cubic SnBaO3 / rigid-ion Morse (force field) / cell volume per atom 14.0 Å³ per atom; vs lab value: volume 13.87 Å³/atom (diffraction)
GeSb2SeTe3 [R3m], sheet, 2 layers / rev-vdW-DF2 (remark: doubtful) / E_vac − E_CBM 4.91 eV
NbZrHfN3 [P3m1] / DFT (PBEsol) / DOS within ~0.2 eV of EF 0.342 states/eV per atom / Hill-averaged shear modulus GH 167.4 GPa / Young's modulus E in the Hill approximation 421.5 GPa / single-crystal elastic constant C11 498.6 GPa / single-crystal elastic constant C12 158.3 GPa / single-crystal elastic constant C13 214.8 GPa
MgKSb [P4/nmm] / PET-OMat-S (machine-learned potential) / cell volume per atom 32.6 Å³ per atom; vs lab value: volume 31.65 Å³/atom (diffraction)
Ag4SSe [Amm2], S-site Bi (BiS), 1-in-4 replacement / DFT (PBE) (remark: doubtful) / net magnetic moment of the simulation cell (spin only) 0.075 μ_B / maximum local spin moment 0.012 μ_B
Au4Zn3Cd [R-3m] / PET-MAD-S 1.6 (machine-learned potential) / single-crystal elastic constant C11 82.80 GPa / single-crystal elastic constant C12 82.34 GPa / single-crystal elastic constant C13 91.46 GPa / single-crystal elastic constant C33 168.7 GPa / single-crystal elastic constant C44 27.07 GPa / largest normal-mode wavenumber at the simulation cell's Brillouin-zone center 202.6 cm-1
ZnMg2O3(010) [Immm], thickness t = 8.5 Å / DFT (PBEsol) / VBM depth below vacuum 5.03 eV
3C-AlN, neutral N vacancy (VN), 54-atom supercell / DFT (r2SCAN) / net magnetic moment of the simulation cell (spin only) 1 μ_B / maximum local spin moment 0.017 μ_B
6H-ZnS(10-10), thickness t = 10.9 Å / HSE06@PBE / theoretical electronic band gap 2.14 eV; vs lab value: bulk ZnS (6H, P63mc): band gap 3.84 eV
B20 GaPt(001), thickness t = 5.0 Å / PET-MAD-S 1.6 (machine-learned potential) / surface energy 1.16 J m-2
Zn5S3Se2 [Cm], neutral Zn vacancy (site 4 of 5), 30-atom cell / vdW-DF2 (remark: doubtful: the moment doesn't fit the electron count, so bands are partly filled on this k-mesh) / net magnetic moment of the simulation cell (spin only) 0.665 μ_B / maximum local spin moment 0.145 μ_B
NiCoFe [P3m1], Co-site Zn (ZnCo), dopant: Zn, 25% / DFT (PBEsol) / a-axis length 2.476 Å / cell parameter along the c axis 6.107 Å / avg. dopant–NN distance (12 neighbors) 2.492 Å / relative variation of the volume per atom 1.851 %
Ge3N4 [I-43d], neutral F in an interstitial position (F_i), 28-atom supercell / WC / net magnetic moment of the simulation cell (spin only) 0.998 μ_B / maximum local spin moment 0.049 μ_B
Si-II(001), thickness t = 22.4 Å / SCC-DFTB (tight binding) / DOS within ~0.2 eV of EF 0.393 states/eV per atom
Mo4S5Se3 [P3m1], Mo-site Ta (TaMo) (site 3 of 4), 1-in-12 replacement / PBE+D3(BJ) / substitution energy E_sub -0.68 eV
Sn2SSe [Amm2], 2D slab, 2-layer stack / DFT (LDA) / cleaving energy 0.55 J m-2